Crystal; Symmetry; Case; Theory; Remark; Formation energy from the elements [eV atom⁻¹]; measured
ZrTaWMoAl12; Pmm2; -; PBE; doubtful: it includes the strain energy of another functional's geometry; -0.30; -
W2Ga5; P4/mbm; -; PBEsol; -; 0.01; -
Hf4SnGeSi2O16; P-4m2; -; PBEsol; -; -2.92; -
Sc2GaAlO6; Cm; -; r2SCAN; -; -3.17; -
indium monoselenide; R3m; -; PBE+D3(BJ); -; -0.49; formation enthalpy -118 kJ/mol (at 298 K)
SnGeSi2O8; P1; -; MACE-MPA-0+D3(BJ) (machine-learned potential); -; -2.32; -
KPb2; Fd-3m; -; LDA; doubtful: it includes the strain energy of another functional's geometry; -0.24; -
Ca2ZnSn; Amm2; -; PET-OMAD-S (machine-learned potential); -; -0.48; -
CoIrSi4; P4/mmm; -; PET-OMat-S (machine-learned potential); -; -0.46; -
SnGe2Si9; Cm; -; r2SCAN; -; 0.05; -
PbSi4C5; R3m; -; PBEsol; -; 0.24; -
K3BrI2; P-3m1; -; PET-OMat-S (machine-learned potential); -; -1.68; -
tantalum ditelluride; P63mc; -; PBE+D3(BJ); -; -0.32; -
MnGaAlSe4; R3m; two-dimensional structure, 1-layer-thick film; MACE-MPA-0 (machine-learned potential); doubtful: it includes the strain energy of another functional's geometry; -0.55; -
ZnGeS3; R3c; -; revTPSS; doubtful: it includes the strain energy of another functional's geometry; -0.30; -
cubic BaTiO3; Pm-3m; -; WC; doubtful: it includes the strain energy of another functional's geometry; -3.21; BaTiO3 (P4mm): formation enthalpy -1659.8 kJ/mol, or -3.4405 eV/atom (298 K)
GeSi2; P3m1; -; r2SCAN; doubtful: it includes the strain energy of another functional's geometry; 0.02; -
Hf2ZrSnTi4O16; C2; -; r2SCAN; -; -3.27; -
Hf3Nb5N8; Amm2; -; SCAN; doubtful: it includes the strain energy of another functional's geometry; -1.44; -
Ga2Al2As3Sb; Pmm2; -; PBE+D3(BJ); doubtful: it includes the strain energy of another functional's geometry; -0.27; -
HfNbS4; P2/m; two-dimensional structure, 1-layer-thick film; PBE+D3(BJ); -; -1.28; -
Ti3GaO6; R3; -; PBEsol; -; -2.67; -
Zr3SnO8; I-42m; -; MACE-MPA-0 (machine-learned potential); -; -3.04; -
LiAl5O8; Pmna; -; MACE-MPA-0 (machine-learned potential); -; -3.09; -
osbornite (titanium mononitride); -; -; LDA; doubtful: it includes the strain energy of another functional's geometry; -2.19; formation enthalpy -80.5 kcal/mol (face-centred cubic)
CsSb2S4; P-1; -; rSCAN; doubtful: it includes the strain energy of another functional's geometry; -0.62; -
Sn2GeSeTe2; P3m1; -; TPSS; doubtful: it includes the strain energy of another functional's geometry; -0.29; -
Mn3FeRu2As3; Amm2; -; PBE+rVV10L; doubtful: it includes the strain energy of another functional's geometry; -0.19; -
potassium fluoride; Fm-3m; -; SevenNet-l3i5+D3(BJ) (machine-learned potential); -; -2.87; formation enthalpy -568.7 kJ/mol (298 K, thermochemical table)
Na2LaLuO4; I-4m2; -; PBE; -; -2.73; -
WMoTe4; Pmn21; -; PBE+D3(BJ); -; -0.18; -
PtNi5; C2/m; -; SevenNet-l3i5 (machine-learned potential); -; 0.00; -